{"formula": "Co2AlSi2", "sg": "P-3m1", "case": "+1% biaxial strain in the (0001) plane", "xc": "HSE", "volume [Å³/atom]": 12.0}
{"formula": "ScRh3C", "sg": "Pm-3m", "xc": "GAM", "volume [Å³/atom]": 13.7}
{"formula": "Ti2ZnN", "sg": "P63/mmc", "case": "+1% biaxial strain in the (0001) plane", "xc": "GGA-PBEsol", "volume [Å³/atom]": 12.9}
{"formula": "Y3CuSi2Al3", "sg": "P-62m", "xc": "HSE", "volume [Å³/atom]": 19.2}
{"formula": "HgSnBi2", "sg": "I-42d", "xc": "GGA-PBEsol", "volume [Å³/atom]": 37.8}
{"formula": "L12 MnPt3", "sg": "Pm-3m", "xc": "r²SCAN", "volume [Å³/atom]": 14.9, "expt.": "volume = 14.83 Å³/atom (diffraction)"}
{"formula": "BiSbSTeSe", "sg": "Cm", "case": "-1% biaxial strain in the (100) plane", "xc": "PET-OMat-S+D3(BJ) (machine-learned potential)", "volume [Å³/atom]": 28.2}
{"formula": "LaZr2Ir2", "sg": "I4/mmm", "case": "at 2 GPa", "xc": "optB88-vdW", "volume [Å³/atom]": 22.6}
{"formula": "HgZnSTe", "sg": "I2_12_12_1", "case": "+1.5% uniaxial strain along [001]", "xc": "r²SCAN", "volume [Å³/atom]": 27.0}
{"formula": "CaMg5Se6", "sg": "C2/m", "xc": "vdW-DF-C09", "volume [Å³/atom]": 21.4}
{"formula": "Sn4SSe2Te", "sg": "Pmm2", "xc": "PET-OMat-S (machine-learned potential)", "volume [Å³/atom]": 28.9}
{"formula": "VPd", "sg": "P4/mmm", "xc": "r²SCAN", "volume [Å³/atom]": 13.9}
{"formula": "Sr4CdHgAs4", "sg": "Cm", "xc": "HSE", "volume [Å³/atom]": 29.0}
{"formula": "BeZr", "sg": "Cmcm", "xc": "r²SCAN", "volume [Å³/atom]": 16.2}
{"formula": "VPd2Au", "sg": "P4/mmm", "xc": "PET-OMAD-S (machine-learned potential)", "volume [Å³/atom]": 14.7}
{"formula": "In4N3Sb", "sg": "Pmm2", "xc": "GGA-PBEsol", "volume [Å³/atom]": 18.9}
{"formula": "arsenopyrite (FeAsS)", "xc": "GGA-PBEsol", "volume [Å³/atom]": 13.9, "expt.": "volume = 14.62 Å³/atom (diffraction)"}
{"formula": "HfIn3N4", "sg": "Pm-3m", "case": "+0.8% biaxial strain in the (110) plane", "xc": "SCAN+rVV10", "volume [Å³/atom]": 12.7}
{"formula": "HfV2WN4", "sg": "Pmm2", "xc": "r²SCAN", "volume [Å³/atom]": 9.7}
{"formula": "Ca2NH", "sg": "P-3m1", "xc": "r²SCAN", "volume [Å³/atom]": 16.2, "expt.": "Ca2NH (Fd-3m): volume = 16.28 Å³/atom (293 K, diffraction)"}
{"formula": "Y3Au2Ga", "sg": "P4/mmm", "case": "-0.75% uniaxial strain along [100]", "xc": "HSE", "volume [Å³/atom]": 23.1}
{"formula": "La2Ni2Ga", "sg": "Immm", "xc": "SevenNet-l3i5 (machine-learned potential)", "volume [Å³/atom]": 20.6}
{"formula": "otavite (CdCO3)", "sg": "R-3c", "case": "at 4.5 GPa", "xc": "GGA-PBEsol", "volume [Å³/atom]": 11.0, "expt.": "CdCO3 (R-3c) at ambient pressure: volume = 11.39 Å³/atom (diffraction)"}
{"formula": "WCoPt", "sg": "Imm2", "xc": "OFR2", "volume [Å³/atom]": 13.5}
{"formula": "orthorhombic perovskite YInO3", "case": "-1.6% biaxial strain in the (010) plane", "xc": "GGA-PBEsol", "volume [Å³/atom]": 12.7, "expt.": "unstrained YInO3 (P63cm): volume = 13.86 Å³/atom (diffraction)"}
{"formula": "Fr2AsOCl4F", "sg": "I4mm", "case": "-0.8% uniaxial strain along [001]", "xc": "r²SCAN", "volume [Å³/atom]": 29.5}
{"formula": "Pb3Sn2S2Se3", "sg": "R3m", "xc": "SevenNet-0 (machine-learned potential)", "volume [Å³/atom]": 28.0}
{"formula": "Zr6Ta3Ir2Rh", "sg": "Cmmm", "case": "+1.5% biaxial strain in the (100) plane", "xc": "r²SCAN", "volume [Å³/atom]": 19.3}
{"formula": "CaY2Ag2Au", "sg": "I4mm", "xc": "DFT-LDA", "volume [Å³/atom]": 22.1}
{"formula": "Zr2S2SeTe", "sg": "P3m1", "xc": "r²SCAN+D3(BJ)", "volume [Å³/atom]": 25.3}
{"formula": "FrNa2AsS4", "sg": "I-42m", "xc": "r²SCAN", "volume [Å³/atom]": 29.2}
{"formula": "MoN", "sg": "P6_3/mmc", "case": "at 6 GPa", "xc": "PET-OMat-S (machine-learned potential)", "volume [Å³/atom]": 9.9, "expt.": "MoN (P63mc) at ambient pressure: volume = 10.01 Å³/atom (diffraction)"}